Simulation summary

1. Mg4CdCuO6 [P2/m], substitutional N on the O site (NO) (site 1 of 4), dopant: N, 8.33%: PW91 (remark: doubtful: the moment doesn't fit the electron count, so bands are partly filled on this k-mesh) total magnetization of the cell 1.904 μ_B, maximum site-projected spin moment 0.643 μ_B
2. scheelite-type hafnium germanate, (001)-oriented surface, 7.8-Å-thick slab: HSE06@PBE calculated lowest direct band-gap energy E_dir 5.782 eV
3. B6P5N [P31m]: LDA harmonic mean of the directional hole effective masses 0.393 mₑ
4. W2RuIrO8 [Cmm2], neutral Ru-on-W antisite (site 2 of 2), 24-atom cell: r²SCAN+rVV10 (remark: doubtful: the average over energy may be far from the value at the Fermi level itself, and can even change the other way) average DOS within approximately ±0.4 eV of the Fermi level 0.312 states/eV per atom
5. WMoO6 [Pm], atomically thin sheet, layer number N = 1: PBE0@PBE calculated energy band gap 3.47 eV
6. ZnSe (zinc selenide), (110) slab, ca. 8 Å thick, outermost selenium exchanged for oxygen: HSE06 calculated energy band gap 1.63 eV
7. InGaN2 [P3m1], Si substituting for In (site 2 of 4), 8.33% Si: GGA-PBE calculated widest band gap in the vicinity of the Fermi level 0.293 eV, calculated HOMO-LUMO energy gap ΔEHL 0.000 eV [experiment: In0.5Ga0.5N (alloy, wurtzite, P63mc): band gap 1.75 eV (film, 295 K, optical absorption)]
8. fluorite-type PtSn2, neutral vacancy on the Pt sublattice (VPt), 24-site supercell: GGA-PBE (remark: doubtful) average DOS within approximately ±0.4 eV of the Fermi level 0.388 states/eV per atom
9. CdHgS2 [Pca2_1], (100)-oriented surface, 10.8-Å-thick slab: r²SCAN+D3(BJ) (remark: doubtful: it includes the strain energy of another functional's geometry) surface energy γ 0.41 J/m²
10. ZrSSe [P3m1], atomically thin sheet, N = 5 layers: PBE+D3(BJ) conduction-band effective mass 0.43 mₑ
11. HInO2 [Pmn2_1], (100)-oriented surface, 6.7-Å-thick slab: r²SCAN+rVV10 surface energy γ 1.48 J/m²
12. ilmenite nickel titanate, neutral vacancy on the Ni sublattice (VNi), 40-site supercell: GGA-PBE maximum site-projected spin moment 1.396 μ_B
13. HfTi3O8 [Pm], neutral vacancy on the O sublattice (VO) (site 6 of 8), 24-site supercell: GGA-PBEsol mean outward relaxation of the nearest neighbours around the defect -0.135 Å, displacement d_max of the most displaced host atom 0.615 Å
14. Al2AsSb [R3m], (11-20)-oriented surface, 14.6-Å-thick slab: LDA electron affinity 4.66 eV
15. β-quartz GeO2 [P6222]: GGA-PBEsol volumetric mass density 3.526 g/cc, mean nearest-neighbour (NN) spacing 1.736 Å, lattice parameter along the a axis 5.381 Å, c 5.896 Å, mean bond length at the Ge site for 4-fold coordination 1.736 Å [experiment: GeO2 (phase not stated): density 4.228 g/cm³ (298 K)]
16. WGeSi [I4mm]: LDA (remark: doubtful: it includes the strain energy of another functional's geometry) E_f -0.18 eV/atom
17. ZrGe [Pnma]: GGA-PBE lattice parameter along the a axis 7.106 Å, b lattice parameter 3.941 Å, c 5.424 Å, volumetric mass density 7.164 g/cc, mean nearest-neighbour (NN) spacing 2.713 Å, minimum interatomic distance 2.672 Å
18. TiSiO4 (titanium orthosilicate) [Pmn2_1], (100)-oriented surface, 8.5-Å-thick slab: optB86b-vdW calculated lowest direct band-gap energy E_dir 2.132 eV
19. MnBi2Se2Te2 [R3m], atomically thin sheet, layer number N = 1: MACE-MPA-0+D3(BJ) (machine-learned potential) cleavage energy 0.49 J/m²
20. Fe3Al (triiron aluminide) [Fm-3m], neutral antisite Fe on the Al sublattice (FeAl), in the iron-rich limit, using a cell of 32 atoms: MACE-MPA-0 (machine-learned potential) formation energy 0.04 eV
21. BaSrHf2O6 [Cmmm], neutral O interstitial, 30-atom cell: GGA-PBE total magnetization of the cell 2 μ_B, maximum site-projected spin moment 1.079 μ_B
22. xenotime-type scandium arsenate: GGA-PBEsol E_f -2.32 eV/atom
23. TaW3Ag [Cm], (010) surface, 4.6 Å film: GGA-PBE average DOS within approximately ±0.2 eV of the Fermi level 1.049 states/eV per atom
24. GeSe (germanium selenide), atomically thin sheet: GGA-PBE lattice parameter along the a axis 3.969 Å, b lattice parameter 4.281 Å, mean nearest-neighbour (NN) spacing 2.542 Å, thickness t measured between outermost atomic centres 2.605 Å, mean bond length at the Ge site for 3-fold coordination 2.621 Å